Relaxed structures from a DFT study of interstitial H in GaSb (F-43m)

They can include metastable forms, forms that only their symmetry keeps from distorting, and reference structures, such as a clean host or a free molecule. Many lattices were held, and may come from another functional.

A supercell with the defect (32 Ga, 1 H and 32 Sb atoms, charge +1), relaxed in r2SCAN:
65
Lattice="0 12.2716 0 -12.2716 0 0 0 0 12.2716" pbc="T T T"
Ga -6.123 0.004 0.011
Ga -3.092 3.1 0.02
Ga -12.269 6.133 0.008
Ga -6.117 6.125 0.013
Ga -9.117 9.127 0.061
Ga -0.272 0.281 0.285
Sb -4.603 1.541 1.546
Sb -7.663 4.605 1.541
Sb -1.533 4.611 1.545
Sb -10.741 7.662 1.546
Sb -4.595 7.67 1.54
Sb -7.652 10.748 1.549
Sb -10.696 1.589 1.591
Sb -1.584 10.708 1.594
Ga -3.093 0.016 3.106
Ga -6.135 3.074 3.077
Ga -0.007 3.098 3.102
Ga -9.196 6.135 3.075
Ga -3.067 6.141 3.077
Ga -12.251 9.202 3.092
Ga -6.126 9.2 3.076
Ga -9.193 12.258 3.094
Sb -7.663 1.537 4.608
Sb -1.532 1.541 4.615
Sb -10.726 4.609 4.613
Sb -4.597 4.603 4.606
Sb -7.658 7.664 4.601
Sb -1.53 7.67 4.606
Sb -10.732 10.739 4.618
Sb -4.603 10.732 4.615
Ga -12.268 0.005 6.137
Ga -6.116 0.01 6.129
Ga -9.195 3.071 6.139
Ga -3.067 3.074 6.144
Ga -6.127 6.133 6.138
Ga -0.002 6.125 6.127
Ga -9.189 9.198 6.127
Ga -3.063 9.201 6.139
Sb -10.715 7.639 7.642
Sb -7.633 10.727 7.643
Sb -10.74 1.543 7.667
Sb -4.594 1.537 7.675
Sb -7.657 4.596 7.669
Sb -1.53 4.603 7.673
Sb -4.59 7.664 7.668
Sb -1.535 10.749 7.666
Ga -9.118 0.057 9.134
Ga -0.047 9.125 9.128
Ga -12.25 3.091 9.204
Ga -6.126 3.071 9.206
Ga -9.188 6.124 9.201
Ga -3.064 6.134 9.205
Ga -6.117 9.198 9.199
Ga -3.081 12.258 9.207
Sb -10.488 10.494 10.5
Sb -1.58 1.591 10.711
Sb -10.732 4.616 10.743
Sb -4.602 4.61 10.737
Sb -7.631 7.64 10.728
Sb -4.608 10.739 10.743
Sb -7.651 1.543 10.755
Sb -1.535 7.662 10.75
H -11.513 11.51 11.522
Ga -9.193 3.091 12.26
Ga -3.082 9.201 12.26

A supercell with the defect (108 Ga, 1 H and 108 Sb atoms, charge +1), relaxed in r2SCAN:
217
Lattice="0 18.4074 0 -18.4074 0 0 0 0 18.4074" pbc="T T T"
Ga -6.147 0.007 0.006
Ga -9.203 3.072 0
Ga -3.109 3.11 0.017
Ga -12.268 6.139 -0.002
Ga -6.146 6.147 0.006
Ga -0.006 6.147 0.006
Ga -15.335 9.201 0.002
Ga -9.198 9.199 0.002
Ga -3.071 9.204 0
Ga -12.246 12.246 0.006
Ga -6.138 12.269 -0.002
Ga -9.2 15.336 0.002
Ga -15.256 15.256 0.055
Ga -0.284 0.285 0.284
Sb -10.735 1.534 1.535
Sb -4.616 1.541 1.542
Sb -13.803 4.603 1.536
Sb -7.675 4.605 1.537
Sb -1.542 4.615 1.542
Sb -16.873 7.672 1.537
Sb -10.738 7.67 1.535
Sb -4.606 7.674 1.537
Sb -13.805 10.735 1.535
Sb -7.671 10.737 1.535
Sb -1.535 10.734 1.535
Sb -16.883 13.792 1.541
Sb -10.736 13.804 1.535
Sb -4.604 13.802 1.536
Sb -13.792 16.882 1.541
Sb -7.672 16.873 1.537
Sb -16.843 1.594 1.595
Sb -1.595 16.843 1.595
Ga -9.203 0 3.071
Ga -3.109 0.018 3.109
Ga -12.269 3.068 3.067
Ga -6.146 3.078 3.077
Ga -0.017 3.11 3.109
Ga -15.338 6.14 3.067
Ga -9.206 6.139 3.07
Ga -3.077 6.147 3.077
Ga -12.27 9.203 3.07
Ga -6.138 9.207 3.07
Ga 0 9.204 3.071
Ga -15.334 12.266 3.076
Ga -9.202 12.27 3.07
Ga -3.067 12.269 3.067
Ga -18.391 15.337 3.091
Ga -12.265 15.335 3.076
Ga -6.139 15.339 3.067
Ga -15.336 18.392 3.091
Sb -13.803 1.535 4.604
Sb -7.675 1.536 4.606
Sb -1.542 1.541 4.616
Sb -16.869 4.622 4.623
Sb -10.739 4.602 4.603
Sb -4.607 4.607 4.607
Sb -13.804 7.669 4.602
Sb -7.671 7.671 4.603
Sb -1.537 7.674 4.606
Sb -16.874 10.735 4.604
Sb -10.737 10.736 4.602
Sb -4.603 10.738 4.603
Sb -13.805 13.804 4.605
Sb -7.67 13.803 4.602
Sb -1.536 13.802 4.604
Sb -16.876 16.875 4.621
Sb -10.736 16.873 4.604
Sb -4.623 16.868 4.623
Ga -12.268 -0.001 6.138
Ga -6.146 0.007 6.146
Ga -0.006 0.007 6.146
Ga -15.338 3.068 6.139
Ga -9.206 3.071 6.138
Ga -3.077 3.078 6.146
Ga -12.271 6.137 6.136
Ga -6.14 6.14 6.14
Ga -0.006 6.147 6.146
Ga -15.337 9.202 6.135
Ga -9.203 9.204 6.137
Ga -3.07 9.207 6.138
Ga -12.268 12.269 6.136
Ga -6.136 12.271 6.136
Ga 0.002 12.269 6.138
Ga -15.334 15.334 6.143
Ga -9.201 15.338 6.135
Ga -3.068 15.339 6.139
Sb -16.873 1.536 7.672
Sb -10.738 1.534 7.671
Sb -4.606 1.536 7.675
Sb -13.804 4.602 7.67
Sb -7.671 4.602 7.671
Sb -1.537 4.605 7.675
Sb -16.872 7.671 7.672
Sb -10.737 7.669 7.67
Sb -4.603 7.671 7.671
Sb -13.804 10.735 7.668
Sb -7.669 10.737 7.67
Sb -1.535 10.737 7.671
Sb -16.874 13.803 7.671
Sb -10.735 13.803 7.668
Sb -4.602 13.803 7.67
Sb -13.803 16.873 7.671
Sb -7.671 16.871 7.672
Sb -1.537 16.873 7.672
Ga -15.335 0.002 9.2
Ga -9.198 0.002 9.198
Ga -3.071 0 9.203
Ga -12.27 3.071 9.202
Ga -6.138 3.071 9.206
Ga 0 3.072 9.203
Ga -15.337 6.136 9.201
Ga -9.203 6.137 9.203
Ga -3.07 6.139 9.206
Ga -12.269 9.202 9.202
Ga -6.137 9.204 9.203
Ga -0.002 9.199 9.198
Ga -15.337 12.267 9.198
Ga -9.202 12.27 9.202
Ga -3.07 12.27 9.202
Ga -12.266 15.338 9.198
Ga -6.135 15.338 9.201
Ga -0.002 15.336 9.2
Sb -13.805 1.535 10.736
Sb -7.671 1.534 10.738
Sb -1.535 1.534 10.735
Sb -16.874 4.604 10.736
Sb -10.737 4.601 10.737
Sb -4.603 4.602 10.739
Sb -13.804 7.667 10.735
Sb -7.669 7.669 10.737
Sb -1.535 7.67 10.738
Sb -16.869 10.725 10.726
Sb -10.735 10.735 10.735
Sb -4.602 10.736 10.737
Sb -13.798 13.797 10.728
Sb -7.668 13.803 10.735
Sb -1.535 13.804 10.736
Sb -16.87 16.87 10.729
Sb -10.726 16.868 10.726
Sb -4.604 16.873 10.736
Ga -12.246 0.007 12.246
Ga -0.006 12.246 12.246
Ga -6.138 -0.001 12.268
Ga -15.334 3.077 12.265
Ga -9.202 3.071 12.27
Ga -3.067 3.068 12.269
Ga -12.268 6.137 12.268
Ga -6.136 6.137 12.271
Ga 0.002 6.139 12.268
Ga -15.337 9.198 12.266
Ga -9.202 9.202 12.269
Ga -3.07 9.203 12.27
Ga -12.267 12.267 12.267
Ga -6.136 12.269 12.268
Ga -15.333 15.334 12.251
Ga -9.198 15.338 12.266
Ga -3.076 15.335 12.265
Ga -18.404 18.405 12.255
Sb -16.883 1.541 13.792
Sb -10.736 1.535 13.805
Sb -4.604 1.535 13.803
Sb -13.805 4.604 13.805
Sb -7.67 4.602 13.804
Sb -1.536 4.603 13.803
Sb -16.874 7.67 13.803
Sb -10.735 7.667 13.804
Sb -4.602 7.669 13.804
Sb -13.798 10.728 13.798
Sb -7.668 10.735 13.804
Sb -1.535 10.735 13.805
Sb -16.859 13.767 13.768
Sb -10.728 13.797 13.798
Sb -4.605 13.804 13.805
Sb -13.768 16.858 13.768
Sb -7.671 16.873 13.803
Sb -1.541 16.882 13.792
Ga -9.2 0.002 15.335
Ga -15.256 0.056 15.256
Ga -18.391 3.092 15.336
Ga -12.265 3.077 15.334
Ga -6.139 3.068 15.338
Ga -15.334 6.144 15.334
Ga -9.201 6.136 15.337
Ga -3.068 6.14 15.338
Ga -12.266 9.198 15.337
Ga -6.135 9.202 15.337
Ga -0.002 9.201 15.335
Ga -15.333 12.251 15.333
Ga -9.198 12.267 15.337
Ga -3.076 12.266 15.334
Ga -12.251 15.334 15.333
Ga -6.143 15.334 15.334
Ga -0.055 15.256 15.256
Ga -3.091 18.392 15.336
Sb -16.629 16.628 16.629
Sb -1.595 1.594 16.843
Sb -13.792 1.541 16.883
Sb -7.672 1.536 16.874
Sb -16.876 4.621 16.876
Sb -10.736 4.604 16.874
Sb -4.623 4.622 16.869
Sb -13.803 7.67 16.874
Sb -7.671 7.671 16.872
Sb -1.537 7.672 16.874
Sb -16.87 10.728 16.87
Sb -10.726 10.725 16.869
Sb -4.604 10.735 16.874
Sb -13.768 13.767 16.859
Sb -7.671 13.803 16.874
Sb -1.541 13.792 16.883
Sb -10.729 16.87 16.87
Sb -4.621 16.875 16.876
H -17.651 17.651 17.651
Ga -15.336 3.092 18.391
Ga -18.404 12.255 18.404
Ga -3.091 15.337 18.391
Ga -12.255 18.405 18.404

A supercell with the defect (32 Ga, 1 H and 32 Sb atoms, charge +1), relaxed in HSE06 with r2SCAN's correction to the forces for the k-mesh:
65
Lattice="0 12.2056 0 -12.2056 0 0 0 0 12.2056" pbc="T T T"
Ga -6.098 0 0.004
Ga -3.087 3.083 0.017
Ga -6.095 6.091 0.009
Ga -0.003 6.096 0.003
Ga -9.08 9.081 0.06
Ga -0.286 0.284 0.288
Sb -4.583 1.527 1.532
Sb -7.628 4.575 1.527
Sb -1.531 4.582 1.531
Sb -10.688 7.616 1.533
Sb -4.579 7.627 1.528
Sb -7.617 10.689 1.537
Sb -10.647 1.581 1.587
Sb -1.576 10.638 1.573
Ga -3.077 0.007 3.077
Ga -6.107 3.052 3.056
Ga -0.017 3.082 3.087
Ga -9.152 6.096 3.054
Ga -3.057 6.103 3.056
Ga -12.191 9.145 3.072
Ga -6.101 9.148 3.058
Ga -9.149 12.19 3.076
Sb -7.628 1.528 4.58
Sb -1.531 1.526 4.584
Sb -10.676 4.584 4.587
Sb -4.58 4.576 4.577
Sb -7.626 7.621 4.573
Sb -1.53 7.627 4.577
Sb -10.681 10.678 4.586
Sb -4.58 10.674 4.58
Ga -6.085 0.009 6.086
Ga -0.002 0.001 6.1
Ga -9.154 3.052 6.105
Ga -3.057 3.052 6.104
Ga -6.103 6.098 6.103
Ga -0.011 6.092 6.093
Ga -9.15 9.144 6.09
Ga -3.056 9.149 6.103
Sb -10.685 1.526 7.624
Sb -4.578 1.528 7.629
Sb -7.626 4.573 7.626
Sb -1.528 4.573 7.626
Sb -10.669 7.6 7.602
Sb -4.574 7.621 7.625
Sb -7.588 10.662 7.584
Sb -1.535 10.689 7.619
Ga -9.061 0.041 9.064
Ga -6.093 9.145 9.147
Ga -0.059 9.08 9.081
Ga -12.192 3.066 9.15
Ga -6.104 3.052 9.154
Ga -9.152 6.09 9.151
Ga -3.054 6.096 9.151
Ga -3.074 12.19 9.151
Sb -10.439 10.446 10.44
Sb -1.586 1.582 10.649
Sb -7.62 1.527 10.688
Sb -10.682 4.583 10.681
Sb -4.586 4.584 10.676
Sb -7.604 7.6 10.668
Sb -1.534 7.616 10.687
Sb -4.589 10.678 10.68
H -11.381 11.572 11.383
Ga -9.151 3.066 12.191
Ga -3.075 9.144 12.188

A supercell with the defect (32 Ga, 1 H and 32 Sb atoms, charge +1), relaxed in HSE06 with r2SCAN's correction to the forces for the k-mesh:
65
Lattice="0 12.2056 0 -12.2056 0 0 0 0 12.2056" pbc="T T T"
Ga -6.099 0.002 0.003
Ga -3.083 3.082 0.015
Ga -6.089 6.089 0.009
Ga -0.003 6.098 0.003
Ga -9.074 9.073 0.052
Ga -0.288 0.287 0.288
Sb -4.584 1.53 1.53
Sb -7.627 4.578 1.528
Sb -1.53 4.584 1.53
Sb -10.688 7.62 1.531
Sb -4.577 7.628 1.528
Sb -7.62 10.688 1.531
Sb -10.646 1.582 1.581
Sb -1.581 10.646 1.581
Ga -3.083 0.014 3.083
Ga -6.106 3.055 3.056
Ga -0.015 3.082 3.083
Ga -9.152 6.101 3.054
Ga -3.056 6.105 3.056
Ga -12.191 9.149 3.072
Ga -6.102 9.151 3.054
Ga -9.149 12.19 3.072
Sb -7.627 1.528 4.577
Sb -1.53 1.53 4.584
Sb -10.674 4.583 4.582
Sb -4.578 4.578 4.578
Sb -7.624 7.625 4.573
Sb -1.528 7.628 4.577
Sb -10.68 10.681 4.586
Sb -4.582 10.675 4.582
Ga -6.089 0.009 6.089
Ga -0.003 0.002 6.099
Ga -9.152 3.053 6.102
Ga -3.056 3.055 6.106
Ga -6.102 6.101 6.102
Ga -0.009 6.089 6.089
Ga -9.148 9.148 6.091
Ga -3.054 9.151 6.102
Sb -10.688 1.532 7.62
Sb -4.577 1.528 7.627
Sb -7.624 4.573 7.624
Sb -1.528 4.578 7.627
Sb -10.666 7.596 7.595
Sb -4.573 7.625 7.624
Sb -7.595 10.667 7.595
Sb -1.531 10.688 7.62
Ga -9.074 0.052 9.074
Ga -12.191 3.071 9.149
Ga -9.148 6.091 9.148
Ga -6.091 9.148 9.148
Ga -0.052 9.073 9.074
Ga -3.072 12.19 9.149
Ga -6.102 3.053 9.152
Ga -3.054 6.101 9.152
Sb -10.437 10.438 10.437
Sb -1.581 1.582 10.646
Sb -7.62 1.532 10.688
Sb -10.68 4.587 10.68
Sb -4.582 4.583 10.674
Sb -7.595 7.596 10.666
Sb -1.531 7.62 10.688
Sb -4.586 10.681 10.68
H -11.445 11.445 11.445
Ga -9.149 3.071 12.191
Ga -3.072 9.149 12.191

A supercell with the defect (32 Ga, 1 H and 32 Sb atoms, charge +1), relaxed in PBEsol with r2SCAN's correction to the forces for the k-mesh:
65
Lattice="0 12.2541 0 -12.2541 0 0 0 0 12.2541" pbc="T T T"
Ga -6.121 0.003 0.003
Ga -3.093 3.093 0.013
Ga -6.115 6.114 0.009
Ga -0.003 6.121 0.003
Ga -9.112 9.112 0.057
Ga -0.288 0.287 0.288
Sb -4.6 1.536 1.536
Sb -7.657 4.596 1.534
Sb -1.536 4.6 1.536
Sb -10.732 7.647 1.54
Sb -4.595 7.657 1.534
Sb -7.646 10.732 1.54
Sb -10.683 1.589 1.588
Sb -1.588 10.683 1.588
Ga -3.093 0.013 3.093
Ga -6.129 3.067 3.067
Ga -0.013 3.093 3.093
Ga -9.187 6.125 3.067
Ga -3.067 6.128 3.067
Ga -12.238 9.184 3.085
Ga -6.125 9.187 3.067
Ga -9.185 12.238 3.085
Sb -7.657 1.535 4.595
Sb -1.536 1.536 4.6
Sb -10.716 4.602 4.602
Sb -4.595 4.596 4.596
Sb -7.654 7.655 4.592
Sb -1.534 7.657 4.595
Sb -10.722 10.723 4.606
Sb -4.602 10.716 4.602
Ga -6.115 0.009 6.115
Ga -0.003 0.003 6.121
Ga -9.187 3.066 6.125
Ga -3.067 3.067 6.129
Ga -6.126 6.125 6.126
Ga -0.009 6.114 6.115
Ga -9.185 9.184 6.116
Ga -3.067 9.187 6.125
Sb -10.732 1.54 7.646
Sb -10.707 7.628 7.627
Sb -7.627 10.708 7.627
Sb -1.54 10.732 7.646
Sb -4.595 1.535 7.657
Sb -7.654 4.592 7.654
Sb -1.534 4.596 7.657
Sb -4.592 7.655 7.654
Ga -9.112 0.057 9.112
Ga -0.057 9.112 9.112
Ga -12.238 3.084 9.184
Ga -6.125 3.066 9.187
Ga -9.185 6.116 9.185
Ga -3.067 6.125 9.187
Ga -6.116 9.184 9.185
Ga -3.085 12.238 9.184
Sb -10.472 10.472 10.472
Sb -7.646 1.54 10.732
Sb -1.588 1.589 10.683
Sb -10.722 4.606 10.722
Sb -4.602 4.602 10.716
Sb -7.627 7.628 10.707
Sb -1.54 7.647 10.732
Sb -4.605 10.723 10.722
H -11.5 11.5 11.5
Ga -9.185 3.084 12.238
Ga -3.085 9.184 12.238
